Calculated properties

- GeSi3O8 (C2/m), at 6 GPa: RPBE+D3 electron effective mass m* 0.47 m₀
- GaAlP2 (P-4m2), +1.5% uniaxial strain along [100]: GGA-PBEsol average volume per atom 20.4 Å³ per atom
- Al2SeS (R3m): PET-OMAD-S+D3(BJ) (machine-learned potential) elastic stiffness c44 14.50 GPa
- Mg2SrAs2 (P-3m1), on the lattice of CaMg2As2: GGA-PBE (remark: without LO-TO splitting) top zone-centre optical mode 282 1/cm
- 2H-indium arsenide: GGA-PBEsol (remark: doubtful) calculated density 5.576 g cm⁻³ [measured: InAs (sphalerite, F-43m): density = 5.66 g/cm³]
- AgVLu (Fmm2), on the lattice of LuVCd: GGA-PBE net magnetization 0.00 μB/atom
- hexagonal indium nitride, +1.5% biaxial strain in the (10-10) plane, other dimensions held: GGA-PBE E(ε) − E(0) 5.605 meV/atom, average in-plane normal stress (+ tensile, − compressive) 3.938 GPa
- ordered In0.5Ga0.5AlSe3 (Cm), +1.2% biaxial strain in the (001) plane: DFT-LDA theoretical lowest direct bandgap 1.258 eV
- CdO (P42/mnm): r2SCAN meta-GGA calculated density 6.280 g cm⁻³, average nearest-neighbour interatomic distance 2.164 Å, length of lattice vector a 6.089 Å, cell length c 3.663 Å, avg. NN distance at the Cd site (4 neighbors) 2.197 Å [measured: CdO (cubic, Fm-3m): density = 8150 kg/m³ (298 K)]
- LiFeS2 (C2/m), +3% biaxial strain in the (001) plane: PET-OMat-S (machine-learned potential) average volume per atom 14.7 Å³ per atom
- zinc metagermanate ilmenite: MACE-MPA-0 (machine-learned potential) bulk modulus B0 161 GPa
- GaIn2Se2S, two-dimensional structure, -0.75% uniaxial strain along a shortest lattice vector: HSE06@PBE theoretical VBM–CBM gap 2.44 eV
- corundum-type In2O3 (R-3c): DFT-LDA average volume per atom 12.4 Å³ per atom [measured: volume = 12.61 Å³/atom (diffraction)]
- Hf3Al3C5 (P63/mmc), +1% biaxial strain in the (0001) plane: GGA-PBEsol length of lattice vector a 3.341 Å, cell length c 27.12 Å, calculated density 8.572 g cm⁻³, average nearest-neighbour interatomic distance 2.131 Å, minimum distance from C to its nearest neighbors 1.929 Å, maximum first-shell bond length around carbon 2.348 Å
- ordered PtGe0.25Si0.75 (R3m): GGA-PBEsol calculated density 12.96 g cm⁻³, average nearest-neighbour interatomic distance 2.493 Å, length of lattice vector a 6.957 Å, cell length c 8.594 Å, avg. NN distance at the Pt site (13 neighbors) 2.938 Å
- ThPdSn (F-43m): MACE-MPA-0 (machine-learned potential) ΔEf -0.90 eV atom⁻¹
- ScGa3O6 (R3): PW91 theoretical VBM–CBM gap 3.40 eV
- TaNb2VO10 (Pm), at 6 GPa: r2SCAN meta-GGA average volume per atom 12.1 Å³ per atom
- ordered BaZr0.5Ti0.5O3 (Amm2), +2% biaxial strain in the (001) plane: GGA-PBEsol average volume per atom 14.3 Å³ per atom
- AlGaNP (P3m1): GGA-PBEsol (remark: without LO-TO splitting) top zone-centre optical mode 544 1/cm
- magnesium tin nitride (R3m): r2SCAN meta-GGA average volume per atom 14.1 Å³ per atom
- hexagonal molybdenum phosphide: LAK density of electronic states g(E) within roughly 0.2 eV on either side of the Fermi level 0.363 states/eV per atom, average vF 6.430 10⁵ m/s
- ordered MoS1.5Se0.5, two-dimensional structure: MS2 (remark: doubtful) conduction band minimum below the vacuum level 4.60 eV
- Nb5Al2C3 (R-3m): PET-OMAD-S (machine-learned potential) arithmetic mean of the Voigt and Reuss shear moduli 110.6 GPa, Young's modulus E in the Hill approximation 273.4 GPa, elastic stiffness c11 299.2 GPa, elastic stiffness c12 87.24 GPa, elastic stiffness c13 120.6 GPa, elastic stiffness c33 301.8 GPa